DFT results

As measured, Mo5Si3 (I4/mcm) at ambient pressure has a volume of 14.17 Å³/atom (diffraction). T1-Mo5Si3 (at 6 gigapascals) was studied in GGA-PBEsol, where its mean atomic volume equals 13.7 Å^3/atom.
When Te4Ti5 (I4/m) is measured, the volume is 21.65 Å³/atom (diffraction). Within PET-MAD-S 1.6 (machine-learned potential), Te4Ti5 [#87] is found to have a mean atomic volume of 21.8 Å^3/atom.
LaNbO6Pb2 [#12] was studied in GGA-PBEsol, where its mean atomic volume equals 15.2 Å^3/atom.
Within HSE06 hybrid DFT, BaCr2O5 [#59] (under uniaxial strain of +4.5% in the [001] direction) is found to have a mean atomic volume of 14.5 Å^3/atom.
Measurements on USn3 (Pm-3m) find a volume of 24.49 Å³/atom (diffraction). Within GGA-PBEsol, USn3 [P4/mmm] is found to have a mean atomic volume of 23.6 Å^3/atom.
Within vdW-DF2, AgCNO [#160] is found to have a mean atomic volume of 16.3 Å^3/atom.
B2Ni3 [#71] (under uniaxial strain of +1% in the [001] direction) was studied in r2SCAN meta-GGA, where its mean atomic volume equals 8.4 Å^3/atom.
Within r2SCAN meta-GGA, CN2Nb3W [#44] is found to have a mean atomic volume of 11.8 Å^3/atom.